DFT results

MgNiIr5CdB2 in Cmmm | DFT-HSE06 | average volume per atom 13 A^3/atom
HgCd(SH)SCl in P2_1/m | HSE06+D3 | average volume per atom 22 A^3/atom
KSrHfTaN4 in P4/nmm | DFT-r2SCAN | average volume per atom 17 A^3/atom
TiP (titanium monophosphide) in P6_3/mmc | DFT-r2SCAN | average volume per atom 15 A^3/atom
NaAgNi2V2O8 in P-1 | r²SCAN+rVV10 | average volume per atom 13 A^3/atom
Sr4Te3 in R-3m | r²SCAN+rVV10 | average volume per atom 41 A^3/atom
rock-salt ScN in Fm-3m | DFT-r2SCAN | average volume per atom 11 A^3/atom; vs experiment: volume = 11.39 Å³/atom (diffraction)
Ni2IrPt2 in P2/m | DFT-r2SCAN | average volume per atom 13 A^3/atom